Crystal & Symmetry & System & Theory & Remark & V/N [Å^3/atom] & measured \\
\hline
PdFrO$_2$ & No. 63 & - & HSE06 & - & 26 & - \\
Ca3Sn2PbTe6 & C2/m & - & r2SCAN & - & 33 & - \\
GaMnIr$_2$ & No. 123 & - & HSE06 & - & 14 & - \\
zircon-type HfSiO$_4$ & - & (110) biaxial strain, ε = +1% & HSE06 & - & 11 & unstrained HfSiO4 (I41/amd): volume = 10.73 Å³/atom (diffraction) \\
AlTa$_2$C MAX phase & No. 194 & (10-10) biaxial strain, ε = -2.4% & r2SCAN+SOC & - & 14 & - \\
ordered CaAuSb$_{0.75}$As$_{0.25}$ & No. 44 & - & PBEsol & - & 24 & - \\
IrCsTe$_2$ & No. 194 & - & MACE-MPA-0+D3(BJ) (machine-learned potential) & - & 30 & - \\
In$_3$AgRh$_2$ & No. 123 & - & LDA & - & 17 & - \\
Sn$_2$VTa & No. 107 & under 1 GPa & PBEsol & - & 20 & - \\
ordered Ba$_2$Si$_{0.5}$Ge$_{0.5}$Te$_4$ & No. 6 & - & SCAN+rVV10 & - & 38 & - \\
SeP$_2$O$_6$F$_2$ & No. 147 & - & r2SCAN+D3(BJ) & - & 13 & - \\
Al$_5$Ir$_4$Mo & No. 123 & - & HSE06 & - & 14 & - \\
Rb3Ag2AuCl6 & C2/m & - & rev-vdW-DF2 & - & 42 & - \\
Al$_3$BP$_3$N & No. 25 & - & HSE06 & - & 15 & - \\
Sc2O2S & P-3m1 & -1.5% uniaxial strain along [0001] & N12 & - & 13 & unstrained Sc2O2S (P63/mmc): volume = 13.43 Å³/atom (diffraction) \\
TeSe$_2$ & No. 166 & - & PET-OMAD-S+D3(BJ) (machine-learned potential) & doubtful: it relaxed to a cell whose proportions differ from the given one's by over 8% & 25 & - \\